{"formula": "ordered Mg0.5Zn0.5Se", "sg": "P-421m", "case": "superlattice, 2/2 stacking", "xc": "r2SCAN", "V/N [Å³/atom]": 25.6}
{"formula": "SrCaMgH6", "sg": "P-3m1", "case": "2 + 2 superlattice", "xc": "LMBJ", "hole effective mass (harmonic mean over directions) [m0]": 0.679}
{"formula": "Ir2Mg2TiVZn2", "sg": "Pmn21", "case": "superlattice, 2/2 stacking", "xc": "SG4", "formation energy [eV atom⁻¹]": -0.31}
{"formula": "Ba2NbO6Zr", "sg": "P4/mmm", "case": "superlattice, 1/1 stacking", "xc": "MACE-MPA-0 (machine-learned potential)", "shear modulus (VRH average) [GPa]": 75.23, "VRH-averaged elastic modulus E [GPa]": 193.2, "isotropic Poisson ratio (VRH)": 0.284, "polycrystalline P-wave velocity [km s⁻¹]": 6.346, "shear sound speed (polycrystalline) [km s⁻¹]": 3.485, "Debye temperature derived from elastic moduli [K]": 470.3}
{"formula": "Al3Zr2", "sg": "Fdd2", "observed": "formation enthalpy = -298 kJ/mol, or -0.6177 eV/atom (orthorhombic Al3Zr2 type (oF40), 298 K, solution calorimetry in liquid Al)", "xc": "r2SCAN", "formation energy [eV atom⁻¹]": -0.58}
{"formula": "HfTiCu3", "sg": "P21/m", "case": "2 + 2 superlattice", "xc": "r2SCAN", "density of states within about 0.4 eV of the Fermi energy [states/eV per atom]": 0.412, "spin polarization near the Fermi level [%]": 5.57, "largest on-site spin moment [Bohr magnetons]": 0.408}
{"formula": "L12 Pd3Ti", "xc": "AM05", "remark": "doubtful: the average over energy may be far from the value at the Fermi level itself, and can even change the other way", "density of states within about 0.4 eV of the Fermi energy [states/eV per atom]": 0.949}
{"formula": "Al2Fe4HfTi", "sg": "P4/nmm", "case": "superlattice, 2/2 stacking", "xc": "PET-OMat-S (machine-learned potential)", "V/N [Å³/atom]": 13.0}
{"formula": "Sr3Pb3Sn2O2", "sg": "R-3m", "case": "1 + 1 superlattice", "xc": "WC", "density of states within about 0.4 eV of the Fermi energy [states/eV per atom]": 0.318}
{"formula": "HfNbSi", "sg": "Ima2", "xc": "r2SCAN+SOC", "density of states within about 0.4 eV of the Fermi energy [states/eV per atom]": 0.527}
{"formula": "CuPRb2", "sg": "Cmcm", "xc": "PET-OMAD-S (machine-learned potential)", "formation energy [eV atom⁻¹]": -0.28}
{"formula": "Cr6CuPt", "sg": "P-4m2", "case": "superlattice, 2/2 stacking", "xc": "PBEsol", "formation energy [eV atom⁻¹]": 0.09}